Formula & Symmetry & System & measured & Theory & Remark & Result \\
\hline
RhNiAl2 & P4/mmm & (110) surface, 8.4 Å film & - & LDA & - & density of states within about 0.2 eV of the Fermi level 0.472 states/eV per atom \\
IrNiSi2 & Pmm2 & neutral vacant iridium site, 32 atoms per supercell, pure elements as reference & - & PBEsol & - & formation energy 1.94 eV \\
orthorhombic cadmium diphosphide & - & neutral interstitial phosphorus, supercell of 24 atoms & - & PBEsol+D3(BJ) & doubtful & net spin moment of the cell 0.324 μB; largest spin moment on one atom 0.089 μB \\
TaMoN2 & P3m1 & neutral Mo vacancy (site 1 of 2), 32-atom cell & - & r²SCAN & - & density of states within about 0.4 eV of the Fermi level 0.306 states/eV per atom \\
TaC (tantalum carbide) & - & (001) surface slab, thickness t ≈ 13 Å & - & PBE & - & density of states within about 0.2 eV of the Fermi level 0.277 states/eV per atom \\
As2Se3 & - & sheet & - & PBE+D3(BJ) & - & ionization energy 5.17 eV \\
ordered MoS0.5Se1.5 & P3m1 & antimony-on-molybdenum substitution (next to 6 Se), substituted fraction x = 1/8 & - & LDA & doubtful: the moment doesn't fit the electron count, so bands are partly filled on this k-mesh & net spin moment of the cell 0.884 μB; largest spin moment on one atom 0.188 μB \\
CaNi2O4 & I41/a & - & - & r²SCAN & doubtful & electron effective mass 3.43 electron masses \\
Ge2Sc2S5 & P-3m1 & 2D sheet, N = 2 layers & - & HSE06 & - & theoretical smallest direct gap 1.407 eV \\
NiAs-type nickel bismuthide & - & - & a = 4.07, c = 5.35 Å (NiAs type) & PBE & - & lattice constant a 4.183 Å; lattice constant c 5.244 Å; density 11.19 g/cm³; mean distance to the nearest neighbour 2.685 Å; shortest distance between two atoms 2.622 Å \\
zircon-type gadolinium vanadate & - & (110) slab, 10.3 Å slab & - & PBE & - & largest spin moment on one atom 6.776 μB \\
SnSSe & P3m1 & - & - & LDA+SOC & doubtful: it includes the strain energy of another functional's geometry & formation energy -0.42 eV per atom \\
Ta6C5Si & C2/m & (100) slab, 9.7 Å slab & - & PBE & - & mean distance to the nearest neighbour 2.171 Å; distance between the film's outermost nuclei 7.933 Å; shortest distance between two atoms 2.090 Å \\
ilmenite-type LiNbO3 & R-3 & - & - & PBEsol & - & hole mass (harmonic mean over directions) 1.798 m_e \\
Na3PS4 (sodium thiophosphate) & I-43m & (001) slab, 17.3 Å slab & bulk Na3PS4 (P-421c): band gap 4.05 eV (powder, UV-vis diffuse reflectance) & PBE0@PBE & - & theoretical band gap 4.24 eV \\
beta-mercury sulfide & - & (110) slab, 12.5 Å slab & HgS (phase not stated): ionisation energy 5.9 eV (photoelectric threshold) & PBEsol+D3(BJ) & - & ionization energy 5.64 eV \\
IrCoCuAl3 & P4mm & neutral cobalt-on-aluminum antisite (next to 6 Al, 4 Co and 4 Ir), supercell of 24 atoms & - & r²SCAN & doubtful & net spin moment of the cell 5.461 μB \\
TiTa & Cmmm & (010) slab, 9.3 Å slab & - & PBE & - & surface energy 2.08 J/m² \\
Sc2Ni2Sn & P4/mbm & - & volume 17.00 Å³/atom (diffraction) & LDA & - & volume 15.8 Å³ per atom \\
ZrTiO4 & I41/a & (001) surface, 10.4 Å film & - & PBEsol & - & ionization energy 7.41 eV \\
InGaS3 & Cc & (010) slab, 13.3 Å slab & - & PBEsol & - & surface energy 0.48 J/m² \\
PbGeCSi & P3m1 & (11-20) surface, 3.8 Å film & - & PBEsol & - & mean distance to the nearest neighbour 2.020 Å; distance between the film's outermost nuclei 2.948 Å; shortest distance between two atoms 1.766 Å \\
TiReSi & P31m & - & - & AM05 & - & density of states within about 0.4 eV of the Fermi level 0.274 states/eV per atom \\
K4IrO4 & I4/m & neutral vacant oxygen site, supercell of 36 atoms & - & PBEsol & - & mean outward shift of the defect site's first shell of neighbours 0.416 Å; largest shift of a host atom 0.542 Å \\
MgZr2O5 & Cmcm & - & - & PBEsol & - & theoretical smallest direct gap 4.455 eV \\
quartz (silica) & P3_221 & (0001) slab, 7.4 Å slab & SiO2 (amorphous): electron affinity 0.9 eV (298 K) & PBE+D3(BJ) & - & electron affinity 5.02 eV \\
ScGa2AlO6 & Cm & - & - & PBE & - & lattice constant a 11.35 Å; lattice constant b 3.061 Å; lattice constant c 6.446 Å \\
Ta2Si (ditantalum silicide) & I4/mcm & neutral silicon-on-tantalum antisite, supercell of 24 atoms & - & PBEsol & - & density of states within about 0.4 eV of the Fermi level 0.584 states/eV per atom \\
VMn7C2 & P4/mmm & - & - & LDA & doubtful & density of states within about 0.4 eV of the Fermi level 0.932 states/eV per atom; spin polarisation near the Fermi level 18.60 %; largest spin moment on one atom 2.375 μB \\
InGaMgO4 & R3m & - & - & PBE & - & lattice constant a 3.384 Å; lattice constant c 25.58 Å; density 5.359 g/cm³; mean distance to the nearest neighbour 2.010 Å; mean distance from Ga to its 5 nearest neighbours 1.960 Å \\
rutile hafnium oxide & - & (100) slab, 12.0 Å slab & HfO2 (phase not stated): electron affinity 2.7 eV & PBE0@PBE & - & electron affinity 2.58 eV \\
ordered TaAs0.5P0.5 & Imm2 & (010) slab, 8.5 Å slab & - & PBEsol & - & density of states within about 0.2 eV of the Fermi level 0.665 states/eV per atom \\